DFT results

Calculations on AuCl₄Li₃ (I4/mmm, #139) with GGA-PBE yield a formation energy from the elements of -1.32 eV/atom.
With PBE+U, we obtain for Co₂O₅V (Cmc2₁, #36) a formation energy from the elements of -1.68 eV/atom.
Calculations on STeTi (P6₃mc, #186) with GGA-PBE (remark: doubtful: it includes the strain energy of another functional's geometry) yield a formation energy from the elements of -0.93 eV/atom.
Calculations on In₂O₅Sn (Pnma, #62) with r²SCAN (remark: doubtful: it includes the strain energy of another functional's geometry) yield a formation energy from the elements of -1.69 eV/atom.
With GGA-PBEsol, we obtain for Sc2AgSiN4 (P-6m2) a formation energy from the elements of -0.87 eV/atom.
With RPBE, we obtain for CSi₁₁ (Cm, #8) (remark: doubtful: it includes the strain energy of another functional's geometry) a formation energy from the elements of 0.16 eV/atom.
With MACE-MPA-0 (machine-learned potential), we obtain for M'-O₄TaY (starting from the P2/c structure) a formation energy from the elements of -3.43 eV/atom. Experimentally, O4TaY (P2/c) has a formation enthalpy of -2067 kJ/mol (M' monoclinic, powder, 298 K, oxide melt solution calorimetry with literature oxide enthalpies).
Calculations on NiSb (F-43m) with rSCAN yield a formation energy from the elements of 0.21 eV/atom. In the lab, NiSb (P63/mmc) shows a formation enthalpy of -20 kcal/mol (298 K).